Formula  Space group  Case  Theory  Remark  Magnetization M [Bohr magnetons per atom]  measured
NiZnSn₄  I4/mcm, tetragonal  -  DFT (PBE)  -  0.00  -
TiRhAl₂  I4/mmm, tetragonal  -  DFT (PBE)  -  0.32  -
MnCoSn2  Fm-3m  -2.4% biaxial strain in the (111) plane  DFT-LDA  not the ground state  0.00  -
AuFeOS  R3m, rhombohedral  (0001) biaxial strain, ε = +1.2%  r2SCAN meta-GGA  -  0.55  -
MnGeS2  C2/m  on the lattice of MnSnS2  DFT (PBE)  -  0.00  -
Mn₂NiO₃  P3̄m1, trigonal  -  RPBE  -  0.00  -
FeNiB₂  Imma, orthorhombic  +4.5% (001) biaxial strain, out-of-plane dimension fixed  DFT (PBEsol)  -  0.21  -
YScFe₄  F4̄3m, cubic  -  DFT (PBE)  -  0.97  -
Mn₅Co₄Ni  P4/mmm, tetragonal  -  DFT (PBEsol)  doubtful  2.06  -
SrCoPO₂  P4/mmm, tetragonal  -  DFT (PBEsol)  -  0.22  -
Ni₃Pd  Fm3̄m, cubic  P = 4 GPa  DFT-LDA  -  0.42  Ni0.75Pd0.25 (alloy, Fm-3m) at ambient pressure: saturation moment per atom = 0.59 μB
CoNiF₄  I4/mcm, tetragonal  -  PBE+U  -  0.00  -
K₄NaCrO₄  Pmmn, orthorhombic  -  r2SCAN meta-GGA  -  0.30  -
dichromium tritelluride (Cr₂Te₃)  R3̄, rhombohedral  under uniaxial strain of +3.6% in the [0001] direction  DFT-LDA  -  0.01  unstrained CrTe1.5 (alloy, P-31c): saturation moment per atom = 0.72 μB (5 K, magnetisation isotherm)
chromium thiobromide (CrSBr)  -  two-dimensional (2D) nanosheet, uniaxial ΔL/L_0 = +2.4% along the in-plane direction orthogonal to a shortest lattice vector  HSE06 hybrid DFT  -  1.00  -
Zn₂TiMnO₆  P4/mmm, tetragonal  with the lattice vectors of Cd₂TiMnO₆  DFT (PBE)  -  0.31  -
Co₃SnP₄O₁₆  Pm, monoclinic  -  PBE+U  -  0.12  -
VZn₂Ge  P4/mmm, tetragonal  -  r2SCAN meta-GGA  -  0.42  -
Na₃Ag₂V₂F₁₃  C2/m, monoclinic  -  r2SCAN meta-GGA  -  0.10  -
Pb₂HfRuO₆  I4mm, tetragonal  -  DFT (PBEsol)  -  0.20  -
Cr₃CN₂  Immm, orthorhombic  -  DFT (PBE)  -  0.75  -
manganese ditelluride (MnTe₂)  Pa3̄, cubic  -  DFT-LDA  -  1.05  -
FeCoB₂  P2₁/m, monoclinic  (010) biaxial strain, ε = +2.4%  r2SCAN meta-GGA  doubtful  0.00  -
cobalt dichloride (CoCl₂)  -  two-dimensional (2D) nanosheet, uniaxial ΔL/L_0 = +0.5% along the in-plane direction orthogonal to a shortest lattice vector  r2SCAN meta-GGA  -  1.00  -
Sr₂TiRuO₆  P4/mbm, tetragonal  (001) biaxial strain, ε = +2%  DFT (PBEsol)  -  0.17  -
Ca₂RuNbO₆  P4/mmm, tetragonal  P = 1.5 GPa  DFT (PBE)  -  0.04  -
TaMnB₂  Amm2, orthorhombic  -  DFT (PBE)  -  0.47  -
CoCu  C2/m  -  rev-vdW-DF2  -  0.76  -
alpha-MnS  Fm-3m  at 3 GPa  DFT-LDA  not the ground state  2.04  -
CrWN₂  P6̄2m, hexagonal  -  DFT (PBE)  -  0.40  -
MnZnS₂  Cm, monoclinic  (001) biaxial strain, ε = +0.5%  DFT (PBE)  -  0.00  -
K₃Mn₂O₄  Fddd, orthorhombic  -  r2SCAN meta-GGA  -  1.00  -